Simulation summary

At the LDA level, orthorhombic GdScO$_{3}$ shows an enthalpy of formation of -3.88 eV per atom.

At the revTPSS level, Cr$_{23}$C$_{6}$ (chromium carbide) (Fm$\bar{3}$m, cubic) shows an enthalpy of formation of -0.10 eV per atom. When it is measured, the formation enthalpy is -87.2 kcal/mol, or -0.13 eV/atom (298 K).

At the revTPSS level, NaCl-type YbSe shows an enthalpy of formation of -2.07 eV per atom. When YbSe (Fm-3m) is measured, the formation enthalpy is -443.9 kJ/mol (298 K).

At the r²SCAN+D3 level, Nd$_{2}$Te$_{3}$ (neodymium telluride) (Pnma, orthorhombic) shows an enthalpy of formation of -1.75 eV per atom. Experimentally, Nd2Te3 (phase not stated) has a formation enthalpy of -1.65 eV/atom (298 K).

According to r²SCAN+D4, SiP2O7 (Pa-3) has an enthalpy of formation of -2.51 eV per atom.

At the LDA level, L21 Ni$_{2}$ZrAl shows an enthalpy of formation of -0.64 eV per atom.

At the HSE06 level, rock-salt KBr (Fm$\bar{3}$m, cubic) shows an enthalpy of formation of -1.90 eV per atom. In the lab, it shows a formation enthalpy of -393.9 kJ/mol, or -2.041 eV/atom (compiled standard enthalpy).

According to HSE06, RbPSe$_{6}$ (Pca2$_{1}$, orthorhombic) has an enthalpy of formation of -0.40 eV per atom.

At the optB86b-vdW level, RhSn$_{2}$ intermetallic (I4/mcm, tetragonal) shows an enthalpy of formation of -0.40 eV per atom.

According to HSE06+D3, zinc-blende GaAs (F-43m) has an enthalpy of formation of -0.42 eV per atom. In experiments on it, the formation enthalpy is -17 kcal/mol (298 K).

At the revTPSS level, CaMgSi (calcium magnesium silicide) (Pnma, orthorhombic) shows an enthalpy of formation of -0.49 eV per atom.

At the revTPSS level, YCu$_{2}$ intermetallic (Imma, orthorhombic) shows an enthalpy of formation of -0.21 eV per atom.